We ran DFT-PBEsol on VAu3 in Pm-3m (spins parallel) and found that its mean atomic volume is 16.6 Å3/atom. We ran DFT-HSE06 on tetragonal Zn4O3S in I-42m, #121 (+1.6% uniaxial strain along [110], other dimensions held) and found that its computed E_gap is 2.25 eV. When tetragonal AgCu3Al3 in I4mm, #107 (on the lattice of AgCu3In3) is calculated with DFT-PBEsol, the density of electronic states g(E) within roughly 0.2 eV on either side of the Fermi level is 0.377 states/eV per atom. When SnPt2Se6 in C2/m is calculated with r²SCAN+rVV10, the ρ is 7.697 g cm⁻³, the average nearest-neighbor distance is 2.532 Å, the cell parameter a is 11.87 Å, the cell parameter along the b axis is 3.751 Å, the unit cell dimension c is 10.39 Å and the angle β between the conventional lattice vectors a and c is 113.6 degrees. When cubic BaPtGe in P2_13, #198 (-2% biaxial strain in the (001) plane) is calculated with PET-OMat-S (machine-learned potential), the mean atomic volume is 26.7 Å3/atom. In the lab, unstrained BaPtGe (P213) shows a volume of 25.59 Å³/atom (diffraction). When monoclinic AgNi3Sn3 in Cm, #8 is calculated with PET-OMat-S (machine-learned potential), the mean atomic volume is 17.7 Å3/atom. We ran DFT-HSE06 on tetragonal ZrNbSi2As2 in P4mm, #99 and found that its computed E_gap is 0.00 eV. We ran DFT-HSE06 on monoclinic Rb2TeBr2Cl2I2 in C2/m, #12 (-4.5% uniaxial strain along [010], other dimensions held) (remark: doubtful) and found that its CBM effective mass is 0.48 m₀.